{"compound": "orthorhombic TaCu₆Al₅", "space_group": "Cmmm", "method": "r2SCAN meta-GGA", "volume [Å³ per atom]": 13}
{"compound": "triclinic Cu₂InAlSSe₃", "space_group": "P1", "method": "PET-OMAD-S (machine-learned potential)", "volume [Å³ per atom]": 22}
{"compound": "monoclinic Ba₂ZnAsBi", "space_group": "P2₁/m", "system": "(010) plane strained biaxially by -1%", "method": "HSE06 hybrid DFT", "volume [Å³ per atom]": 36}
{"compound": "tetragonal Pb₂CaNSb", "space_group": "P4/mmm", "method": "DFT-LDA", "volume [Å³ per atom]": 23}
{"compound": "trigonal Al₂Ga₂N₃As", "space_group": "P3m1", "system": "uniaxial strain ∥ [0001]: -2.4%", "method": "OFR2", "volume [Å³ per atom]": 13}
{"compound": "Pb3ZnS3Se", "space_group": "R3m", "method": "GGA-PBEsol", "volume [Å³ per atom]": 24}
{"compound": "trigonal ordered Cd₀.₁₂₅Zn₀.₈₇₅O", "space_group": "P3m1", "system": "(112̄0) plane strained biaxially by +1%", "method": "HSE06 hybrid DFT", "volume [Å³ per atom]": 13}
{"compound": "C4H3F2N", "space_group": "Pbca", "method": "vdW-DF3-opt1", "volume [Å³ per atom]": 10, "measured": "volume 10.40 Å³/atom (120 K, diffraction)"}
{"compound": "MgZr2Pt9", "space_group": "P4/mmm", "system": "+1% biaxial strain in the (110) plane", "method": "GGA-PBEsol", "volume [Å³ per atom]": 16}
{"compound": "cubic MgBe₃Se₄", "space_group": "P4̄3m", "system": "(001) plane strained biaxially by -3%", "method": "r2SCAN meta-GGA", "volume [Å³ per atom]": 19}
{"compound": "hexagonal Hf₃Pd₂Pb₃", "space_group": "P6̄2m", "method": "GGA-PBEsol", "volume [Å³ per atom]": 21}
{"compound": "rhombohedral Mg₄Pt₂Ag", "space_group": "R3̄m", "method": "GGA-PBEsol", "volume [Å³ per atom]": 18}
{"compound": "trigonal Al₃B₃N₃SbP₂", "space_group": "P31m", "system": "(0001) plane strained biaxially by +1.5%", "method": "SCAN", "volume [Å³ per atom]": 13}
{"compound": "orthorhombic IrF₄ (iridium tetrafluoride)", "space_group": "Fdd2", "method": "MACE-MPA-0 (machine-learned potential)", "remark": "doubtful: it relaxed to a cell whose proportions differ from the given one's by over 8%", "volume [Å³ per atom]": 14}
{"compound": "YRuH6", "space_group": "C2/m", "method": "r2SCAN meta-GGA", "volume [Å³ per atom]": 8}
{"compound": "monoclinic ordered WGe₀.₇₅Si₁.₂₅", "space_group": "Cm", "system": "(010) plane strained biaxially by +3.6%", "method": "LAK", "volume [Å³ per atom]": 15}